DFT results

Task: estimate the PET-MAD-S 1.6+D3(BJ) (machine-learned potential) result for HgZn5Se6 (space group P3m1).
Answer: atomic volume 23 Å³ per atom

Task: estimate the hybrid DFT (HSE06) result for geikielite (MgTiO3).
Answer: calculated energy gap 5.3 eV
Experiment gives it a band gap of 3.7 eV (geikielite).

Task: estimate the MN15-L result for GaAl2PAs2 (space group I-4m2).
Answer: calculated minimum direct band gap 1.997 eV

Q: What does DFT (r2SCAN) give for Ge2O3 (space group P21/c)?
A: The low-frequency dielectric constant is 21.

Task: estimate the DFT (PBEsol) result for ordered Mg0.25Cd0.5Hg0.25O (space group R3m).
Answer: formation energy -1.2 eV/atom

Task: estimate the rev-vdW-DF2 result for AgMgCuSe2 (space group P2/c) (remark: doubtful: it includes the strain energy of another functional's geometry).
Answer: formation energy -0.5 eV/atom

Q: What does DFT (PBEsol) give for InGa2As3 (space group Pmm2)?
A: The min. optical phonon freq. at Γ (imag. as negative) is 45.30 cm^-1, the directionally averaged lattice thermal conductivity κL at 300 K is 15.58 W/mK and the lattice thermal conductivity (κxx + κyy + κzz)/3 at 300 K with one isotope per element is 15.66 W/mK.

Task: estimate the DFT (PBEsol) result for CsRbSrTe2O8 (space group R3m).
Answer: min. optical phonon freq. at Γ (imag. as negative) -64.53 cm^-1, average ε∞ 3.131, static refractive index n(0) averaged over directions 1.769 and extraordinary minus ordinary refractive index -0.019

Task: estimate the PET-MAD-S 1.6 (machine-learned potential) result for Nb2AlC (space group R-3m) (+1.5% biaxial strain parallel to (0001)) (remark: without LO-TO splitting).
Answer: highest Γ-point phonon frequency 618 cm^-1

Q: What does DFT (r2SCAN) give for Sc3Ru2Au (space group P4/mmm)?
A: The lattice parameter along the a axis is 3.268 Å, the c lattice constant is 9.666 Å, the density is 8.592 g/cm^3, the mean NN distance is 2.774 Å and the avg. distance from Ru to its 8 NNs is 2.774 Å.

Task: estimate the DFT (r2SCAN) result for Cu2In4SbPS4 (space group C222).
Answer: formation energy -0.5 eV/atom

Task: estimate the hybrid DFT (HSE06) result for HfZnAl2 (space group Cmmm).
Answer: density of electronic states g(E) within roughly 0.4 eV on either side of the Fermi level 0.223 states/eV per atom

Task: estimate the v2-sregTM result for FeIn2 (space group Fmmm) (lattice fixed to that of FeSn2).
Answer: density of electronic states g(E) within roughly 0.4 eV on either side of the Fermi level 0.584 states/eV per atom and max. atomic spin moment ms 2.052 Bohr magnetons

Q: What does DFT (r2SCAN) give for Zr2TaRu6Al3 (space group Cmmm)?
A: The formation energy is -0.7 eV/atom.

Task: estimate the DFT (PBEsol) result for Ba5Ta4O15 (space group P-3m1) (+3% biaxial strain in the (0001) plane).
Answer: atomic volume 15 Å³ per atom
Experimentally, unstrained Ba5Ta4O15 (P-3m1) has a volume of 14.23 Å³/atom (diffraction).

Task: estimate the r²SCAN+D3(BJ) result for Zr4S2Te5Se (space group P1).
Answer: density 5.532 g/cm^3, mean NN distance 2.708 Å, lattice parameter along the a axis 7.590 Å, unit cell dimension b 7.720 Å, c lattice constant 7.755 Å and avg. distance from Se to its 3 NNs 2.679 Å

Q: What does TPSS give for Hf2Ru (space group P-3m1)?
A: The density of electronic states g(E) within roughly 0.2 eV on either side of the Fermi level is 1.212 states/eV per atom.

Q: What does PET-OMAD-S (machine-learned potential) give for TaTiGe2Si2 (space group C2)?
A: The Hill shear modulus is 107.2 GPa, the polycrystalline Young's modulus (Hill) is 259.3 GPa, the VRH Poisson's ratio is 0.210, the longitudinal wave velocity of the polycrystalline aggregate is 6.032 km/s, the polycrystalline transverse sound velocity is 3.656 km/s and the elastic Debye temperature θD is 489.4 K.

Q: What does r²SCAN+D3(BJ)-ATM give for LiLa2TaS4O2 (space group P1)?
A: The average ε∞ is 6.117 and the static refractive index n(0) averaged over directions is 2.473.

Task: estimate the MACE-MPA-0 (machine-learned potential) result for Li3PSSe3 (space group Cm).
Answer: formation energy -0.8 eV/atom

Q: What does Stillinger-Weber (force field) give for Zn2HgTe3 (space group I212121)?
A: The min. optical phonon freq. at Γ (imag. as negative) is -36.73 cm^-1.

Task: estimate the DFT (r2SCAN) result for ordered LiGa0.5Al0.5O2 (space group I-4).
Answer: formation energy -2.6 eV/atom

Task: estimate the rVV10 result for TiSnSe4 (space group P-3m1).
Answer: atomic volume 25 Å³ per atom

Task: estimate the DFT (r2SCAN) result for AcZn2PAs2N2 (space group Fmm2).
Answer: density 6.671 g/cm^3, mean NN distance 2.127 Å, lattice parameter along the a axis 7.873 Å, unit cell dimension b 9.725 Å, c lattice constant 7.369 Å and average N nearest-neighbor distance 1.615 Å

Q: What does PBEsol+D3(BJ) give for BeZnTe2 (space group R3m) (-1.2% biaxial strain in the (0001) plane)?
A: The E_strain is 2.997 meV/atom and the ⟨σ∥⟩ (tension positive) is -1.543 GPa.

Q: What does DFT-LDA give for Ta3Be2 (space group P4/mbm)?
A: The density of electronic states g(E) within roughly 0.2 eV on either side of the Fermi level is 0.828 states/eV per atom.

Q: What does DFT (r2SCAN) give for SrLa2AlC (space group P4/mmm) (lattice fixed to that of SrLa2AlO)?
A: The mean NN distance is 2.744 Å and the mean distance between the carbon site and the 6 closest atoms is 2.535 Å.

Q: What does DFT (r2SCAN) give for RaTiO3 (space group Pm-3m)?
A: The lattice parameter along the a axis is 4.050 Å, the density is 8.044 g/cm^3, the mean NN distance is 2.193 Å and the avg. distance from Ti to its 6 NNs is 2.025 Å.

Task: estimate the DFT (PBEsol) result for BaZnOS (space group P63mc).
Answer: calculated energy gap 2.3 eV
Experiment gives BaZnOS (Cmcm) a band gap of 3.9 eV (powder, diffuse reflectance).

Task: estimate the DFT-LDA result for LiIrO2 (space group P-3m1).
Answer: atomic volume 10 Å³ per atom

Q: What does SevenNet-0 (machine-learned potential) give for Cu2O (space group Cmcm) (remark: doubtful: it relaxed to a cell whose proportions differ from the given one's by over 8%)?
A: The energy per atom referenced to the Pn-3m structure is 19.27 meV/atom.

Task: estimate the DFT (r2SCAN) result for Zr4PdAg (space group I422) (remark: without LO-TO splitting).
Answer: highest Γ-point phonon frequency 237 cm^-1